DFT results

When unstrained SiO2 (P3221) is measured, the volume is 12.58 Å³/atom (298 K, diffraction). BKS (force field) predicts that SiO₂ (C2, #5) (biaxial ε∥ = +1.5%, (001) plane) has a cell volume per atom of 18 Å³ per atom. In the lab, LaRu3Si2 (P63/m) shows a volume of 16.55 Å³/atom (diffraction). PBE predicts that LaRu₃Si₂ (P6/mmm, #191) has a cell volume per atom of 17 Å³ per atom. PET-OMAD-S (machine-learned potential) predicts that BaSnO₂ (P4mm, #99) (biaxial ε∥ = -1.5%, (001) plane) has an E(ε) − E(0) of 3.153 meV atom⁻¹ and an average in-plane normal stress (+ tensile, − compressive) of -2.271 GPa. r2SCAN predicts that AgPd₂Au (Cmmm, #65) has a density of states N(E) averaged over approximately EF ± 0.2 eV of 0.484 states/eV per atom and a ⟨vF⟩ of 6.700 10⁵ m/s. r2SCAN predicts that wurtzite CdTe (uniaxial strain ∥ [11̄00]: +1.5%) has an E(ε) − E(0) of 0.835 meV atom⁻¹ and an applied uniaxial stress (σ > 0 for tension) of 0.590 GPa. r2SCAN predicts that In₂CO₃ (P6₃/mcm, #193) has a heat of formation of -1.1 eV per atom. PBEsol gives MgCd₄Se₅ (I4̄m2, #119) (uniaxial strain ∥ [110]: +2%) an average transverse strain of -0.838 %. PBEsol predicts that Al6N5P (P3m1) has a cell volume per atom of 12 Å³ per atom. r2SCAN+rVV10 gives Pd₃Au₃Sn₂ (R3̄m, #166) a density of states N(E) averaged over approximately EF ± 0.2 eV of 0.341 states/eV per atom. PBEsol gives ZrSiO₄ (Cmmm, #65) a hole conductivity effective mass (directional harmonic mean) of 1.676 mₑ. HSE06 gives a 2D sheet of WMoSe₄ (remark: doubtful: the k-points may have missed a band edge, or a crossing of bands) an EA of 5.1 eV. HSE06 predicts that KBiZr2O6 (Pmm2) has a theoretical bandgap of 4.6 eV. GFN1-xTB (tight binding) predicts that W₃MoS₄Se₄ (P3m1, #156) (biaxial ε∥ = -3%, (0001) plane) (remark: doubtful) has a hole conductivity effective mass (directional harmonic mean) of 1.279 mₑ. PBEsol gives TaPbSe₂ (P6̄m2, #187) (-3% [112̄0] uniaxial strain, lateral dimensions fixed) (remark: doubtful) an E(ε) − E(0) of 9.456 meV atom⁻¹. PET-MAD-S 1.6 (machine-learned potential) predicts that TiSi₂O₆ (C222, #21) has a cell volume per atom of 16 Å³ per atom. PET-MAD-S 1.6 (machine-learned potential) predicts that D022 VAl₃ (biaxial ε∥ = +1.2%, (001) plane) (remark: without LO-TO splitting) has a highest optical phonon frequency at Γ of 382 cm^-1. PBEsol gives Ni₃Al₄ (C2/m, #12) (uniaxial strain ∥ [010]: +0.5%) a cell volume per atom of 14 Å³ per atom. r2SCAN predicts that rutile IrO₂ has a B0 of 299 GPa. SevenNet-0 (machine-learned potential) gives TiNbO₄ (I4₁/a, #88) a cell volume per atom of 10 Å³ per atom. r2SCAN+rVV10 predicts that CuGeO₂ (P4mm, #99) (under 1 GPa pressure) has a lattice parameter a of 3.720 Å, a c-axis lattice parameter of 3.848 Å, a density ρ of 5.244 g/cm3, an average nearest-neighbor distance of 1.950 Å and an average of the 4 shortest interatomic distances from the Cu site of 1.897 Å. MACE-MPA-0 (machine-learned potential) gives BaYCu₂O₅ (P4/mmm, #123) a heat of formation of -2.0 eV per atom. Experiment gives BeSe (F-43m) a band gap of 4.0 eV. HSE06 predicts that BeSe (P63/mmc) has a theoretical bandgap of 1.1 eV. MACE-MPA-0 (machine-learned potential) gives Li2Cd2NP (R3m) (+4.5% shear strain between [0001] and [11-20]) an E(ε) − E(0) of 3.085 meV atom⁻¹ and a τ_shear of 1.377 GPa. PBE+D3 predicts that Si5GeP8 (Pm) (-1.5% biaxial strain in the (010) plane) has a density of states N(E) averaged over approximately EF ± 0.4 eV of 0.119 states/eV per atom. r2SCAN0 gives Sc₂InGaO₆ (P3̄m1, #164) (biaxial ε∥ = -2%, (0001) plane) a theoretical min. direct gap of 5.239 eV. r2SCAN predicts that KCrAs (P4/nmm) (remark: doubtful: it includes the strain energy of another functional's geometry) has a heat of formation of -0.3 eV per atom. r2SCAN gives a sheet of MoTe4Br (+1% uniaxial strain in its plane, at right angles to a shortest lattice vector) a lowest optical phonon frequency at Γ (imaginary shown as negative) of 12.34 cm^-1. LDA gives SnIn₂SiO₆ (I4/m, #87) a cell volume per atom of 11 Å³ per atom. GFN1-xTB (tight binding) predicts that W₄S₇Te (P3m1, #156) (uniaxial strain ∥ [112̄0]: -1.5%) has a theoretical min. direct gap of 1.110 eV. PET-MAD-S 1.6 (machine-learned potential) gives SnSi₃C₄ (P4̄3m, #215) (uniaxial strain ∥ [111]: -1%) a lowest optical phonon frequency at Γ (imaginary shown as negative) of 232.2 cm^-1. PBE gives Au₂PdIn₃Sn₆ (Cm, #8) a theoretical bandgap of 0.0 eV. PBEsol gives Sr₂ZrSnO₆ (Fm3̄m, #225) (at the lattice parameters of Ba₂ZrSnO₆) a lowest optical phonon frequency at Γ (imaginary shown as negative) of -149.7 cm^-1.